Calculated properties

crystal  space group  system  functional  remark  result  measured
TbRbS2  R-3m  Cs_{Rb} defect, on 1 of 7 sublattice sites  HSE06 hybrid DFT  doubtful: the k-points may have missed a band edge, or a crossing of bands  computed largest eigenvalue gap in the neighborhood of the Fermi level 3.840 eV; computed electronic gap between occupied and empty levels 3.840 eV  -
Pb2NaO6I  P21/c  -  r2SCAN meta-GGA  -  computed largest eigenvalue gap in the neighborhood of the Fermi level 3.419 eV; computed electronic gap between occupied and empty levels 3.419 eV  -
SnHfSSe3  -  neutral S_{Sn} defect in a sheet, 24-atom simulation cell  MS1  -  computed largest eigenvalue gap in the neighborhood of the Fermi level 0.935 eV; computed electronic gap between occupied and empty levels 0.935 eV  -
Cd7SSe2Te4  Cm  In substituting for Cd (site 4 of 7), 1 in 14  HSE06 hybrid DFT  -  computed largest eigenvalue gap in the neighborhood of the Fermi level 0.746 eV; computed electronic gap between occupied and empty levels 0.000 eV  -
Zn2Cd5S4Se3  R3m  neutral V_{Se} defect (site 2 of 3), 42-atom simulation cell  HSE12  -  computed largest eigenvalue gap in the neighborhood of the Fermi level 1.768 eV; computed electronic gap between occupied and empty levels 1.768 eV  -
shortite Ca2Na2C3O9  -  B_{C} defect (site 1 of 2), on 1 of 6 sublattice sites  HSE06 hybrid DFT  -  computed largest eigenvalue gap in the neighborhood of the Fermi level 4.601 eV; computed electronic gap between occupied and empty levels 1.858 eV; net magnetic moment of the simulation cell (spin only) 1 Bohr magnetons; maximum local spin moment 0.352 Bohr magnetons  undoped Ca2Na2C3O9 (Amm2): optical gap 6.05 eV (powder, UV cutoff edge in diffuse reflectance)
Sc2GeSe4  I41/amd  -  TPSSh  -  computed largest eigenvalue gap in the neighborhood of the Fermi level 1.234 eV; computed electronic gap between occupied and empty levels 1.234 eV  -
AlGaSc2N4  P2/m  In_{Al} defect, on 1 of 4 sublattice sites  HSE06 hybrid DFT  -  computed largest eigenvalue gap in the neighborhood of the Fermi level 2.523 eV; computed electronic gap between occupied and empty levels 2.523 eV  -
KBrF4  I4/mcm  Cs substituting for K, 1 in 4  HSE06 hybrid DFT  -  computed largest eigenvalue gap in the neighborhood of the Fermi level 5.305 eV; computed electronic gap between occupied and empty levels 5.305 eV  -
La2Se2HF  P-6m2  Cd substituting for La (next to 3 H), 1 in 8  HSE06 hybrid DFT  -  computed largest eigenvalue gap in the neighborhood of the Fermi level 2.337 eV; computed electronic gap between occupied and empty levels 0.000 eV  -
Mg5NiO6  C2/m  neutral O vacancy (site 1 of 2), 36-atom cell  r2SCAN meta-GGA  -  computed largest eigenvalue gap in the neighborhood of the Fermi level 1.501 eV; computed electronic gap between occupied and empty levels 1.118 eV  -
Rb2Ag2ZrSe2Te2  C2  neutral Te-on-Ag antisite (site 2 of 2), 36-atom cell  HSE06 hybrid DFT  -  computed largest eigenvalue gap in the neighborhood of the Fermi level 1.274 eV; computed electronic gap between occupied and empty levels 0.428 eV; net magnetic moment of the simulation cell (spin only) 1 Bohr magnetons; maximum local spin moment 0.173 Bohr magnetons  -
GaAl5N6  P3m1  neutral N vacancy (site 6 of 6), 48-atom cell  AM05  doubtful  computed largest eigenvalue gap in the neighborhood of the Fermi level 2.513 eV  -
wurtzite-derived Mg2PN3  -  Co_{P} defect, dopant: Co, 8.33%  HSE06 hybrid DFT  -  computed largest eigenvalue gap in the neighborhood of the Fermi level 2.455 eV; computed electronic gap between occupied and empty levels 2.455 eV  undoped Mg2PN3 (Cmc21): band gap 5.0 eV (powder, diffuse reflectance)
BaCaMnTe3  Cmcm  neutral Mn-on-Te antisite (6-fold site), 36-atom cell  HSE06 hybrid DFT  not the ground state  computed largest eigenvalue gap in the neighborhood of the Fermi level 0.783 eV; computed electronic gap between occupied and empty levels 0.663 eV; net magnetic moment of the simulation cell (spin only) 33 Bohr magnetons; maximum local spin moment 4.580 Bohr magnetons  -
Zn3MgS2Te2  P3m1  -  HSE06 hybrid DFT  -  computed largest eigenvalue gap in the neighborhood of the Fermi level 1.029 eV; computed electronic gap between occupied and empty levels 1.029 eV  -
chalcopyrite MgSiAs2  -  Mn_{Mg} defect, on 1 of 10 sublattice sites  PBE0-1/3  -  computed largest eigenvalue gap in the neighborhood of the Fermi level 2.798 eV; computed electronic gap between occupied and empty levels 2.798 eV; net magnetic moment of the simulation cell (spin only) 5 Bohr magnetons; maximum local spin moment 4.488 Bohr magnetons  undoped MgSiAs2 (I-42d): optical gap 1.83 eV (at an unstated temperature)
Zr3GeO8  I-42m  Mo substituting for Zr (8-fold site), 1 in 6  HSE06 hybrid DFT  -  computed largest eigenvalue gap in the neighborhood of the Fermi level 2.746 eV; computed electronic gap between occupied and empty levels 2.746 eV; net magnetic moment of the simulation cell (spin only) 2 Bohr magnetons; maximum local spin moment 1.709 Bohr magnetons  -
In3GaSeS3  Pm  -  DD-RSH-CAM  -  computed largest eigenvalue gap in the neighborhood of the Fermi level 2.651 eV; computed electronic gap between occupied and empty levels 2.651 eV  -
Ni3Se4O10Cl2  C2/m  Fe_{Ni} defect (site 1 of 2), dopant: Fe, 16.7%  LDA+SOC  not the ground state; doubtful  computed largest eigenvalue gap in the neighborhood of the Fermi level 0.624 eV  -
AgYSSe  Cmm2  neutral S_{Se} defect, 32-atom simulation cell  r2SCAN meta-GGA  -  computed largest eigenvalue gap in the neighborhood of the Fermi level 1.365 eV; computed electronic gap between occupied and empty levels 1.365 eV  -
ilmenite-type MgSiO3  -  -  HISS  -  computed largest eigenvalue gap in the neighborhood of the Fermi level 9.445 eV; computed electronic gap between occupied and empty levels 9.445 eV  MgSiO3 (enstatite, Pbca): band gap 8.8 eV (300 K, normal-incidence specular reflectance)
W2HfO8  P-3m1  Ta_{W} defect, on 1 of 6 sublattice sites  DD-r2SCANH  doubtful: the run may have ended in a false, metastable or unconverged electronic or spin state  computed largest eigenvalue gap in the neighborhood of the Fermi level 5.125 eV; computed electronic gap between occupied and empty levels 0.000 eV  -
Rb2SeF4Br2  I4/mmm  -  DD-RSH-CAM  -  computed largest eigenvalue gap in the neighborhood of the Fermi level 4.037 eV; computed electronic gap between occupied and empty levels 4.037 eV  -